First-principles data

HSE03 run on ordered GaP0.25As0.75 (R3m) finished: theoretical bandgap energy = 1.1 eV; vs measured: GaP0.25As0.75 (alloy, F-43m): band gap 1.72 eV (film, photoluminescence)
PBE+D3 run on AsP (C2), two-dimensional structure, 3-layer finished: IP = 4.3 eV
r²SCAN+D3(BJ) run on cubic BAs (F-43m), (110) surface, 11.8 Å film (remark: doubtful: it includes the strain energy of another functional's geometry) finished: E_surf = 1.8 J m⁻²
vdW-DF-C09 run on molybdenum tantalum sulfide (MoTaS4) (P-6m2), point defect V_Mo⁰, 24-atom cell, chemical potentials of the pure elements (remark: doubtful: it includes the strain energy of another functional's geometry) finished: formation enthalpy = 6.8 eV
DFT (PBEsol) run on BiSb (R3m), (11-20) surface, 6.7 Å film finished: electron affinity = 4.4 eV
PBE+D3(BJ) run on Bi4Sb4Se5STe6 (Pm) (remark: doubtful: the gap is so narrow that the bands may be inverted) finished: electron effective mass m* = 0.19 m₀
SCAN run on aluminum indium gallium phosphide (Al2InGaP4) (Pm) finished: atomic volume = 22 Å3/atom
DFT (PBEsol) run on InBP2 (P3m1) finished: DOS near EF (about ±0.2 eV) = 0.118 states/eV per atom
DFT-LDA run on hafnium tungsten oxide (HfWO5) (C2), point defect V_O⁰ (next to 2 W), 28-atom host supercell (remark: doubtful: the moment doesn't fit the electron count, so bands are partly filled on this k-mesh) finished: total spin moment per cell = 1.278 μ_B, highest spin moment of any atom = 0.493 μ_B
DFT (PBE) run on platinum cobalt silicide (PtCoSi4) (R-3m), (11-20) slab, 5.8 Å thick film finished: workfunction = 5.0 eV
PET-OMat-S (machine-learned potential) run on LuAu2In (Fm-3m) finished: E_f = -0.7 eV atom⁻¹
DFT (PBE) run on HfSTe, sheet (remark: doubtful) finished: IP = 4.7 eV
PET-OMAD-S (machine-learned potential) run on Zn4TeSe2S (P-42m), point defect Se_S⁰, 32-atom cell, chemical potentials of the pure elements finished: formation enthalpy = 0.2 eV
DFT (PBEsol) run on cobalt nickel silicide (CoNi2Si6) (I4/mmm) finished: atomic volume = 13 Å3/atom
PBE+D3(BJ) run on ZrSnS2Se2 (Cm), two-dimensional structure, thickness 1 layer finished: theoretical bandgap energy = 0.0 eV
DFT (PBE) run on SnPb3Se2Te2 (C2/m), (100) surface, 21.6 Å film (remark: doubtful: it includes the strain energy of another functional's geometry) finished: E_surf = 0.3 J m⁻²